Calculations on calcium copper oxide (CaCuO2) in P4/mmm with HSE06 yield a theoretical direct band gap of 3.09 eV and a mass density of 4.79 g/cm^3. Calculations on Li2C2O4 in P21/c with r²SCAN+rVV10 yield a theoretical direct band gap of 3.89 eV. Calculations on sodium niobium sulfide (NaNbS2) in P-6m2 with HSEsol yield a theoretical direct band gap of 1.89 eV and a mass density of 4.31 g/cm^3. With HSE06, we obtain for SrCa5Sn3 intermetallic in Imm2 a theoretical direct band gap of 1.08 eV. Calculations on aluminum tantalum oxide (Al2Ta6O11) in P-3m1 with HSE06 yield a theoretical direct band gap of 2.04 eV. Calculations on rubidium magnesium tin sulfide (Rb2MgSnS4) in C2 with HSE06 yield a theoretical direct band gap of 3.61 eV. With HSE06, we obtain for sodium tin selenide (Na4SnSe4) in P-421c a theoretical direct band gap of 2.48 eV. With HSE06, we obtain for LiLa2SbO6 in P21/c a theoretical direct band gap of 6.29 eV. Calculations on calcium tin chloride (Ca2SnCl6) in R-3 with r²SCAN+rVV10 yield a theoretical direct band gap of 3.92 eV. Calculations on CsH4 in P63/m with HSE06 yield a theoretical direct band gap of 3.48 eV. With HSE06, we obtain for LiIn3As2Se2 in P-4m2 a theoretical direct band gap of 1.10 eV. Calculations on yttrium hafnium tungsten oxide (Y2HfWO8) in I-4 with r2SCAN yield a theoretical direct band gap of 3.57 eV. With r²SCANh, we obtain for KAgC2O5 in C2/c a theoretical direct band gap of 4.34 eV, a mass density of 3.17 g/cm^3 and a signed distance to the hull of all other phases (positive above) of 60 meV per atom. With HSE06, we obtain for lanthanum lutetium aluminum oxide (LaLuAl2O6) in R32 a theoretical direct band gap of 6.63 eV. Calculations on strontium magnesium zinc nitride (SrMgZnN2) in P-3m1 with HSEsol yield a theoretical direct band gap of 2.17 eV, a mass density of 5.07 g/cm^3 and a signed distance to the hull of all other phases (positive above) of 2 meV per atom. Experimentally, VCl3 (R-3) has a band gap of 2.08 eV (film, 1 layer, 4.3 K, scanning tunnelling spectroscopy). Calculations on vanadium chloride (VCl3) in R-3 with r²SCAN+rVV10 yield a theoretical direct band gap of 0.55 eV.